Calculated properties

(1 1 0) orthorhombic CoPtAuCu surface [Pmm2, no. 25], 6.7 Å thick film
functional: DFT (PBE)
magnetic moment: 0.6 μB/atom

(0 1 0) FeB-type LaSi surface, 4.0 Å thick film
functional: WC
electron affinity (EA): 2.0 eV

(1 1 0) orthorhombic CuSn4 surface [Ccce, no. 68], 11.1 Å thick film
functional: DFT (PBEsol)
avg. NN distance rNN: 2.656 Å
slab thickness d between the centres of the outermost atoms: 10.06 Å
separation of the closest pair of atoms: 2.626 Å

monoclinic GeHf3O8 [C2, no. 5], neutral Hf vacancy defect (v(Hf)) (site 1 of 2), 24-atom host supercell
functional: DFT (PBE)
average outward movement of the atoms coordinating the defect site: -0.118 Å
largest displacement of a host atom: 1.291 Å

2H-SnS2 [P-3m1], sheet, 2 layers
functional: DFT (LDA)
calculated smallest valence-to-conduction band gap at the same k-point: 1.559 eV
measured: bulk SnS2 (P-3m1): smallest direct gap 2.88 eV (optical measurement)

(1 1 0) tetragonal TiMoN surface [I41md, no. 109], 4.4 Å thick film
functional: DFT (r2SCAN)
avg. NN distance rNN: 1.960 Å
slab thickness d between the centres of the outermost atoms: 2.973 Å
separation of the closest pair of atoms: 1.878 Å

MoC, (11-20) slab, approximately 7 Å thick
functional: DFT (LDA)
electronic DOS in a window of about ±0.2 eV centered on the Fermi energy: 0.461 states/eV per atom

trigonal TiMoCN [P3m1, no. 156], vanadium on the Mo site, substitution level 1/9
functional: DFT (r2SCAN)
cell parameter a: 2.966 Å
lattice parameter c: 5.394 Å
average of the 6 shortest interatomic distances from the doping site: 2.164 Å
ΔV_atom/V_atom: -0.322 %

Rb3Bi, (0001) slab, about 12 Å thick, with potassium in place of the outermost rubidium
functional: DFT (PBE)
avg. NN distance rNN: 3.798 Å
geometric thickness (center to center of the outermost atoms): 9.368 Å
distance from a substituent to the closest unsubstituted atom of the slab: 3.822 Å

hexagonal SnC [P63mc, no. 186], neutral C vacancy defect (v(C)) (site 2 of 2), 32-site supercell, μ_Sn at the Sn-rich limit
functional: r2SCAN+rVV10
remark: doubtful: it includes the strain energy of another functional's geometry
E_f: 2.0 eV

SnSe2, neutral Sn vacancy defect (v(Sn)) in a sheet, biaxial strain ε∥ = +0.5%, cell size 36 atoms
functional: DFT (PBE)
geometric thickness (center to center of the outermost atoms): 4.235 Å
average outward movement of the atoms coordinating the defect site: -0.258 Å
largest displacement of a host atom: 0.762 Å

trigonal SrCeO3 [P3m1, no. 156], K on the Sr site (K(Sr)), substitution level 1/6
functional: DFT (PBE)
cell parameter a: 3.889 Å
lattice parameter c: 6.157 Å
average of the 7 shortest interatomic distances from the doping site: 2.825 Å
ΔV_atom/V_atom: 2.891 %

TaSiAs [P4/nmm], (100) surface, 5.3 Å film
functional: DFT (PBE)
electronic DOS in a window of about ±0.2 eV centered on the Fermi energy: 0.855 states/eV per atom

(0 0 1) CrB-type CaSi surface, 7.7 Å thick film
functional: DFT (LDA)
electronic DOS in a window of about ±0.2 eV centered on the Fermi energy: 0.508 states/eV per atom

GeSe, neutral Se vacancy defect (v(Se)) in a sheet, 36-atom host supercell
functional: DFT (PBEsol)
geometric thickness (center to center of the outermost atoms): 2.793 Å
average outward movement of the atoms coordinating the defect site: -0.364 Å
largest displacement of a host atom: 0.596 Å

Sn2GeSSe5 [Cm], sheet, 2 layers
functional: DFT (r2SCAN)
remark: doubtful
ionization potential: 6.3 eV

tetragonal Na2HgSI [P4/mmm, no. 123]
functional: WC
V/N: 30 Å³ per atom

orthorhombic Ba5CdO6 [Pmmm, no. 47]
functional: PBE+D3
hole conductivity effective mass (directional harmonic mean): 0.949 mₑ

CdTe
functional: PET-OMat-S (machine-learned potential)
E_f: -0.5 eV per atom
measured: formation enthalpy -23 kcal/mol, or -0.499 eV/atom

(0001) hexagonal GeO2 surface, 7.7 Å thick film
functional: DFT (PBE)
calculated Eg: 2.5 eV
measured: bulk GeO2 (hexagonal, quartz type, P3121): band gap 6.6 eV

monoclinic ZnAl6SiN8 [Pm, no. 6]
functional: AM05
calculated largest spacing between adjacent energy levels near the Fermi level: 3.518 eV
calculated HOMO-LUMO energy gap ΔEHL: 3.518 eV

Bi, (11-20) film, about 9 Å thick, with In for the outermost Bi
functional: DFT (PBEsol)
avg. NN distance rNN: 3.080 Å
geometric thickness (center to center of the outermost atoms): 6.446 Å
distance from a substituent to the closest unsubstituted atom of the slab: 3.127 Å

(0 1 0) orthorhombic TaVO4 surface [Cmmm, no. 65], 13.5 Å thick film
functional: DFT (PBE)
magnetic moment: 0.3 μB/atom

(1 1 0) AlAs surface, 8.1 Å thick film
functional: r2SCAN+rVV10
electron affinity (EA): 4.2 eV
measured: AlAs (zincblende, F-43m): electron affinity 3.5 eV (298 K)